In experiments on Al (Fm-3m), the volume is 16.41 Å³/atom (diffraction). According to DFT-PBEsol, tetragonal Al [I41/amd] has a volume per atom of 18.8 Å3/atom.
According to DFT-PBEsol, cubic NiRuSi [F-43m] has a volume per atom of 13.5 Å3/atom.
Measurements on unstrained Se (P3121) find a volume of 27.26 Å³/atom (diffraction). According to PET-OMat-S+D3(BJ) (machine-learned potential), trigonal Se [P3221] (-3.6% (10-10) biaxial strain) has a volume per atom of 24.6 Å3/atom.
According to DFT-PBE, trigonal WSiC2 [P3m1] has a volume per atom of 11.9 Å3/atom.
According to DFT-PBE, hexagonal Co7Si4 [P-6m2] (in the ferromagnetic phase) has a volume per atom of 11.3 Å3/atom.
At the DFT-PBE level, trigonal Al2Ti4CN [P-3m1] (+1.5% (0001) biaxial strain) shows a volume per atom of 13.9 Å3/atom.
Measurements on Zn2Ti (P63/mmc) find a volume of 15.19 Å³/atom (diffraction). At the PET-OMat-S (machine-learned potential) level, C14 Zn2Ti [P63/mmc] shows a volume per atom of 15.2 Å3/atom.
According to DFT-PBEsol, rhombohedral Sn3ZrSe8 [R-3m] has a volume per atom of 26.2 Å3/atom.
According to DFT (LDA), monoclinic GeSi3C3Sn [Pm] (under uniaxial strain of +1.5% in the [001] direction) has a volume per atom of 13.6 Å3/atom.
In the lab, unstrained Na2Si2O5 (P21/c) shows a volume of 13.09 Å³/atom (diffraction). At the DFT-PBEsol level, tetragonal Na2Si2O5 [P4/mmm] (+1% (100) biaxial strain) shows a volume per atom of 9.6 Å3/atom.
According to Stillinger-Weber (force field), tetragonal Zn2SSe [P-4m2] (+1.5% (110) biaxial strain) has a volume per atom of 21.8 Å3/atom.
According to DFT-r2SCAN, LiBiWO6 [Imma] has a volume per atom of 15.8 Å3/atom.
At the DFT-PBE level, monoclinic Mn2SrO4 [C2/c] shows a volume per atom of 12.7 Å3/atom.
According to DFT-PBE, tetragonal AlScLa2O6 [P4/mmm] has a volume per atom of 12.3 Å3/atom.
When Sn (I41/amd) is measured, the volume is 27.05 Å³/atom (diffraction). According to DFT-PBEsol, cubic Sn [Pm-3m] has a volume per atom of 28.0 Å3/atom.
According to DFT-PBE, orthorhombic Al2CuTi [Imm2] has a volume per atom of 15.1 Å3/atom.
In experiments on HfGeO4 (I41/a), the volume is 10.34 Å³/atom (diffraction). According to DFT-PBEsol, HfGeO4 [P-421m] has a volume per atom of 10.9 Å3/atom.
At the DFT-PBEsol level, rhombohedral Zn3CdS2Se2 [R3m] shows a volume per atom of 22.1 Å3/atom.
At the DFT-PBEsol level, monoclinic Ga3InP3As [Cm] (-2% (001) biaxial strain) shows a volume per atom of 21.4 Å3/atom.
At the DFT-PBE level, orthorhombic In2PAs [Pmn21] (under uniaxial strain of -1% in the [100] direction) shows a volume per atom of 27.7 Å3/atom.
In the lab, unstrained ScN (Fm-3m) shows a volume of 10.94 Å³/atom (diffraction). At the DFT-PBEsol level, rock salt ScN (+3% (001) biaxial strain) shows a volume per atom of 11.7 Å3/atom.
In experiments on NiSi (Pnma), the volume is 12.10 Å³/atom (diffraction). According to DFT-r2SCAN, MnP-type NiSi has a volume per atom of 11.9 Å3/atom.
At the MACE-MPA-0 (machine-learned potential) level, hexagonal Al3TiC3 [P63/mmc] (-2% (0001) biaxial strain) shows a volume per atom of 10.8 Å3/atom.
According to DFT-PBEsol, monoclinic Ga8P3As5 [P2] (under uniaxial strain of -0.75% in the [100] direction) has a volume per atom of 21.6 Å3/atom.
At the DFT-PBEsol level, monoclinic Pt3TiSi4 [Pm] (-0.75% (001) biaxial strain) shows a volume per atom of 14.9 Å3/atom.
At the DFT-PBEsol level, Fe4Ni [Fmmm] (-1% biaxial strain in the (001) plane) shows a volume per atom of 10.7 Å3/atom.
According to DFT-r2SCAN, Mg2Cd4S3Se3 [P3m1] has a volume per atom of 26.2 Å3/atom.
At the DFT-r2SCAN level, Ge4Si5C5 [Cm] (-3.6% uniaxial strain along [100]) shows a volume per atom of 13.5 Å3/atom.
At the DFT (LDA) level, trigonal SnSi3 [P3m1] (under uniaxial strain of +1.6% in the [11-20] direction) shows a volume per atom of 23.1 Å3/atom.
In experiments on TiSr2O4 (I4/mmm), the volume is 13.58 Å³/atom (diffraction). According to PET-OMat-S (machine-learned potential), Ruddlesden-Popper TiSr2O4 [I4/mmm] has a volume per atom of 13.9 Å3/atom.
In experiments on H2O (C2221), the volume is 8.13 Å³/atom (diffraction). According to SevenNet-l3i5+D3(BJ) (machine-learned potential), orthorhombic H2O [C2221] has a volume per atom of 8.4 Å3/atom.
According to DFT-PBEsol, orthorhombic Ga2InPAs2 [Imm2] (-3% (001) biaxial strain) has a volume per atom of 22.8 Å3/atom.